| Formula | Symmetry | measured | Theory | Remark | Result |
|---|---|---|---|---|---|
| NiO | R-3m | NiO (Fm-3m): volume 9.12 Å³/atom (diffraction) | r2SCAN meta-GGA | - | volume 9.0 Å³ per atom |
| SrMnS3 | P63mc | - | DFT-LDA | doubtful: it includes the strain energy of another functional's geometry | formation energy -1.33 eV per atom |